DFT results

Formula	Symmetry	System	Method	Remark	Result	experimental value
Pb3SeTe2	Cmmm	-	DFT-r2SCAN	-	unit-cell parameter a 5.702 Å; cell parameter along the b axis 16.50 Å; c-axis lattice parameter 3.857 Å; ρ 8.747 g/cc; mean nearest-neighbour distance 3.257 Å; distance from lead to the closest atom in its first coordination shell 3.177 Å	-
Ga7P4Sb3	R3m	-1.5% biaxial strain in the (11-20) plane	DFT-r2SCAN	-	unit-cell parameter a 4.027 Å; c-axis lattice parameter 68.81 Å; ρ 4.979 g/cc; mean nearest-neighbour distance 2.408 Å; distance from antimony to the closest atom in its first coordination shell 2.538 Å; maximum distance from Sb to its first-shell neighbors 2.623 Å	-
Co2Au10InSn3	Cm, No. 8	spins ferromagnetic	DFT-PBEsol	-	unit-cell parameter a 10.64 Å; cell parameter along the b axis 8.928 Å; c-axis lattice parameter 7.737 Å; ρ 15.14 g/cc; mean nearest-neighbour distance 2.758 Å; lattice angle β of the conventional cell 130.2 deg	-
CdHg3Mg4S2Se6	Cm, No. 8	-	DFT-HSE06	-	unit-cell parameter a 28.50 Å; cell parameter along the b axis 4.253 Å; c-axis lattice parameter 7.363 Å; ρ 5.198 g/cc; mean nearest-neighbour distance 2.564 Å; lattice angle β of the conventional cell 105.0 deg	-
MnPd4	P-1, No. 2	+1% uniaxial strain along [010]	DFT-r2SCAN	-	unit-cell parameter a 3.926 Å; cell parameter along the b axis 4.824 Å; c-axis lattice parameter 4.766 Å; ρ 10.64 g/cc; mean nearest-neighbour distance 2.752 Å; distance from palladium to the closest atom in its first coordination shell 2.749 Å	-
C6F8O4	P-1, No. 2	+1.5% uniaxial strain along [100]	HSE06+D3	-	unit-cell parameter a 4.549 Å; cell parameter along the b axis 5.252 Å; c-axis lattice parameter 9.973 Å; ρ 2.125 g/cc; mean nearest-neighbour distance 1.301 Å; distance from oxygen to the closest atom in its first coordination shell 1.195 Å	-
Al2GaS3	C2/m	-	HSE06+D3	-	unit-cell parameter a 16.40 Å; cell parameter along the b axis 3.570 Å; c-axis lattice parameter 9.575 Å; ρ 2.708 g/cc; mean nearest-neighbour distance 2.306 Å; lattice angle β of the conventional cell 105.9 deg	-
Mo4Cu3	Fmmm, No. 69	+2.4% uniaxial strain along [001]	DFT-r2SCAN	-	unit-cell parameter a 3.311 Å; cell parameter along the b axis 3.935 Å; c-axis lattice parameter 30.16 Å; ρ 9.713 g/cc; mean nearest-neighbour distance 2.571 Å; distance from molybdenum to the closest atom in its first coordination shell 2.571 Å	-
L10 NiFe	P4/mmm, No. 123	-	DFT-PBEsol	-	unit-cell parameter a 2.467 Å; c-axis lattice parameter 3.534 Å; ρ 8.846 g/cc; mean nearest-neighbour distance 2.467 Å; distance from nickel to the closest atom in its first coordination shell 2.467 Å; maximum distance from Ni to its first-shell neighbors 2.483 Å	a = 2.533, c = 3.582 Å (tetrataenite, tetraauricupride type, primitive tetragonal cell, Z=1); NiFe (tetrataenite, P4/mmm): density 8.275 g/cm³ (calculated from cell)
dhcp aluminum	-	-	DFT-r2SCAN	-	unit-cell parameter a 2.818 Å; c-axis lattice parameter 9.262 Å; ρ 2.813 g/cc; mean nearest-neighbour distance 2.818 Å	Al (Fm-3m): density 2.699 g/cm³ (nominal density)
KYHfTiO6	F-43m, No. 216	at 2 GPa	DFT-HSE06	-	unit-cell parameter a 7.906 Å; ρ 6.054 g/cc; mean nearest-neighbour distance 2.107 Å; distance from oxygen to the closest atom in its first coordination shell 1.920 Å; maximum distance from O to its first-shell neighbors 2.033 Å; volume strain ε_V -1.014 %	-
Au3Ag4Cu2In3	P3m1, No. 156	-	DFT-r2SCAN	-	unit-cell parameter a 3.037 Å; c-axis lattice parameter 26.88 Å; ρ 11.56 g/cc; mean nearest-neighbour distance 2.806 Å	-
PtCoO2	R-3m	-1.5% uniaxial strain along [0001]	DFT-r2SCAN	-	unit-cell parameter a 2.838 Å; c-axis lattice parameter 17.56 Å; ρ 11.63 g/cc; mean nearest-neighbour distance 1.914 Å; distance from oxygen to the closest atom in its first coordination shell 1.893 Å; maximum distance from O to its first-shell neighbors 1.980 Å	unstrained PtCoO2 (delafossite, R-3m): a = 2.82, c = 17.8 Å
Sr2Pt4Ga3Al	P-4m2, No. 115	-1% uniaxial strain along [001]	DFT-r2SCAN	-	unit-cell parameter a 4.261 Å; c-axis lattice parameter 10.77 Å; ρ 10.12 g/cc; mean nearest-neighbour distance 2.692 Å; distance from aluminum to the closest atom in its first coordination shell 2.548 Å; maximum distance from Al to its first-shell neighbors 2.548 Å	-
CaV2O5	Pmmn, No. 59	-	DFT-r2SCAN	not the ground state	unit-cell parameter a 3.577 Å; cell parameter along the b axis 11.30 Å; c-axis lattice parameter 4.961 Å; ρ 3.674 g/cc; mean nearest-neighbour distance 1.846 Å	a = 3.6 Å (X-ray diffraction, on the paper's own axes)
AlB2-type TaB2	P6/mmm	-	DFT-r2SCAN	-	unit-cell parameter a 3.092 Å; c-axis lattice parameter 3.313 Å; ρ 12.26 g/cc; mean nearest-neighbour distance 2.002 Å; distance from tantalum to the closest atom in its first coordination shell 2.435 Å; maximum distance from Ta to its first-shell neighbors 2.435 Å	a = 3.098, c = 3.227 Å (AlB2 type), density 12.6 g/cm³ (298 K)